| Formula | Symmetry | Case | Method | Remark | Result | measured |
|---|---|---|---|---|---|---|
| germanium carbide (GeC) | P63/mmc, no. 194 | - | rev-vdW-DF2 | - | volume 16.2 Å³ per atom | - |
| Mo4S5SeTe2 | Cm, no. 8 | - | rev-vdW-DF2 | - | mean electron effective mass 0.69 electron masses | - |
| KBiSn2O6 | Fm-3m, no. 225 | - | PBE | - | formation energy -1.33 eV per atom | - |
| TiTaSi2 | P-6m2, no. 187 | - | PET-OMAD-S (machine-learned potential) | - | shear modulus (Hill average) 72.51 GPa; Young's modulus (Hill average) 189.3 GPa; Poisson's ratio (Hill average) 0.305; longitudinal speed of sound in a polycrystal 5.749 km/s; transverse speed of sound in a polycrystal 3.044 km/s; elastic Debye temperature 409.7 K | - |
| VSnSe4 | - | nanosheet | PBE | doubtful: it includes the strain energy of another functional's geometry | formation energy -0.42 eV per atom | - |
| Co2NiAgAl4 | Pmmm, no. 47 | uniaxially strained by -0.5% along [100] | PET-OMat-S (machine-learned potential) | - | volume 12.9 Å³ per atom | - |
| gallium bismuthide (GaBi) | Pm-3m, no. 221 | - | r2SCAN | - | density of states within about 0.2 eV of the Fermi level 0.545 states/eV per atom | - |
| Ca2ZrTiO6 | P4mm, no. 99 | - | PBEsol | - | formation energy -3.22 eV per atom | - |
| hexagonal Mg2Ni | - | (11-20)-plane biaxial strain: -1% | PBEsol | - | strain normal to the (11-20) plane 0.663 % | - |
| GeBi2Te4 | - | nanosheet, ε_biax = +2% in plane | r2SCAN | - | electron affinity 4.43 eV | - |
| GdPdSn | Pnma, no. 62 | - | PBE+U | - | volume 22.9 Å³ per atom | volume = 22.08 Å³/atom (diffraction) |
| ScInGa2O6 | R3, no. 146 | shear strain of +3% between the [1-100] and [11-20] directions | PBEsol | - | mean electron effective mass 0.29 electron masses | - |
| Sb2OS2 | - | sheet, +4.8% uniaxial strain in its plane, at right angles to a shortest lattice vector, other dimensions held | LDA | - | ionization potential 5.63 eV | - |
| Zn3CSe | P3m1, no. 156 | - | PBEsol | - | volume 14.7 Å³ per atom | - |
| RuCo2PtSi8 | R3m | -2% biaxial strain in the (0001) plane | SevenNet-0 (machine-learned potential) | - | volume 14.0 Å³ per atom | - |
| NaTlO | P63mc | -0.5% biaxial strain in the (0001) plane | r2SCAN | - | mean electron effective mass 0.29 electron masses | - |